Simulation summary

At the PBE+D3(BJ) level, a two-dimensional structure of hafnium zirconium selenide Hf4ZrSe10 [C2/m] (number of layers: 2) (remark: doubtful) shows a CBM effective mass of 0.33 m0.

At the PET-OMAD-S+D3(BJ) (machine-learned potential) level, the point defect Se_S^× (site 5 of 5) in Mo4S5Se3 [P3m1] (36-atom cell, μi = μi(pure element)) shows a ΔEf of 0.58 eV.

At the MACE-MPA-0 (machine-learned potential) level, the (110) zinc-blende aluminum nitride surface (film thickness 10.9 Å) shows a surface formation energy of 2.18 J/m².

At the EAM (force field) level, the W-Mo compound WMo3 [Immm] shows a V/N of 15.8 Å3/atom.

At the PBEsol level, the (010) face of Mo-Pt compound MoPt2 [Immm] (film thickness 9.8 Å) shows a computed Eg of 0.00 eV.

At the PBE level, the point defect Sb_Zn in zinc silicon arsenide [R3m] (sublattice concentration 1/7) shows a DOS within ~0.4 eV of EF of 0.247 states/eV per atom.

Experimentally, bulk GaSb (zincblende, F-43m) has a band gap of 0.7 eV (300 K). According to PBE0@PBE, the (110) surface of zinc-blende GaSb [F-43m] (4.3 Å film) has a computed Eg of 2.19 eV.

When In2S3 (R-3c) is measured, a = 6.561, c = 17.57 Å (diffraction). When In2S3 (I41/amd) is measured, the density is 4.63 g/cm³. According to PBE, indium sulfide [R-3c] has a length of lattice vector a of 6.664 Å, a c lattice constant of 17.89 Å, a crystallographic density Dx of 4.720 g/cc, a mean distance to the closest neighbouring atom of 2.593 Å and an average distance between In and its 6 nearest neighbours of 2.664 Å.

At the HSE03 level, a neutral Se-on-Te antisite (6-fold site) in a sheet of Sc2SeTe2 (35-atom cell) (remark: doubtful) shows an electron affinity of 4.48 eV.

According to PBEsol, B3As2N [Cmc21] has a crystallographic density Dx of 5.161 g/cc, a mean distance to the closest neighbouring atom of 1.743 Å, a length of lattice vector a of 9.310 Å, a lattice parameter b of 5.336 Å, a c lattice constant of 5.084 Å and an average distance between As and its 4 nearest neighbours of 2.071 Å.

According to PET-OMat-S (machine-learned potential), the point defect B_Si (site 3 of 3) in Si3C [Imm2] (sublattice concentration 1/24) has a substitution energy E_sub of 0.89 eV.

According to PBE, the (010) In2Sb2SeTe5 surface [Cm] (film thickness 8.5 Å) has an ionization energy of 5.19 eV.

Measurements on GeTe (R3m) find a band gap of 0.6 eV (distorted rock salt). According to LAK, alpha-germanium telluride has a computed Eg of 0.48 eV.

At the PBE level, the (110) fcc cobalt surface (film thickness 6.2 Å) shows a DOS within ~0.2 eV of EF of 1.236 states/eV per atom, a DOS spin polarization near EF of -75.19 % and a max. atomic spin moment ms of 1.836 Bohr magnetons.

At the r²SCAN level, the (001) surface of SnGe2O6 [C2/c] (5.3 Å film) shows an ionization energy of 7.27 eV.

At the PBEsol level, the (110) surface of InGaN2 [I-42d] (3.4 Å film) (remark: doubtful: it includes the strain energy of another functional's geometry) shows a surface formation energy of 1.35 J/m².